Computed values

Mg₄SSe₂Te in Pm; PET-OMat-S+D3(BJ) (machine-learned potential); atomic volume: 26 Å^3/atom
Si₂GeO₆ in C2, [100] axis strained uniaxially by -0.75%; PET-OMAD-S (machine-learned potential); atomic volume: 13 Å^3/atom
Co₂FeMg in P4/mmm; MACE-MPA-0 (machine-learned potential); atomic volume: 13 Å^3/atom
CuAu-I ordered InGaAs₂ in P-4m2; PET-OMat-S (machine-learned potential); atomic volume: 27 Å^3/atom
YMn₂O₄ in C2/c, under biaxial strain of +2% in the (001) plane; PBE (remark: not the ground state); atomic volume: 13 Å^3/atom
TaNbMo2C2 in P3m1, P3m1 order with 20% unlike pairs; PET-OMat-S (machine-learned potential); atomic volume: 13 Å^3/atom
Mg₂CdPb in F-43m; PBEsol; atomic volume: 24 Å^3/atom
ZrMnNi₂ in Amm2; PBEsol; atomic volume: 14 Å^3/atom
LaPd2Ge2 in I4/mmm, +3% uniaxial strain along [100]; r2SCAN; atomic volume: 20 Å^3/atom
SnGeO₃ in C2/m; r2SCAN+D3(BJ); atomic volume: 14 Å^3/atom
SiGeO₄ in Cmmm; SevenNet-0 (machine-learned potential); atomic volume: 9 Å^3/atom
In₃Ga₂Al₂As₇ in R3m, under biaxial strain of -1% in the (0001) plane; PBEsol; atomic volume: 25 Å^3/atom
In3Al2As2Sb3 in Imm2; PBE; atomic volume: 31 Å^3/atom
rock-salt TlBr in Fm-3m; PBEsol; atomic volume: 35 Å^3/atom; vs lab value: TlBr (Pm-3m): volume = 31.52 Å³/atom (diffraction)
Ta₃W₂C₅ in Immm, under biaxial strain of -1% in the (001) plane; PBE; atomic volume: 11 Å^3/atom
Sc₂InGaO₆ in P-6m2; PBE; atomic volume: 12 Å^3/atom